Computed values

| Formula | Space group | Method | Calculated band gap Eg [eV] | observed |
|---|---|---|---|---|
| Ag3VTe4 | P-43m | HSE06 | 1.27 | - |
| Bi3Ba8SbSe2 | No. 5 | r2SCAN | 1.18 | - |
| beta-magnesium molybdate | No. 12 | HSE06 | 5.18 | optical gap = 4.97 eV (the energy at which the edge's Urbach tails converge, from 100 to 500 K, by optical absorption, on a single crystal) |
| GeSb2O6 | No. 149 | HSE06 | 2.79 | - |
| CsH5S2Se | No. 26 | HSE06 | 4.07 | - |
| BiLaO3 | No. 129 | r2SCAN+U | 0.31 | - |
| Lu2SeS2 | No. 71 | HSE06 | 2.59 | - |
| MgAl2SnP4 | I-4 | HSE06 | 2.17 | - |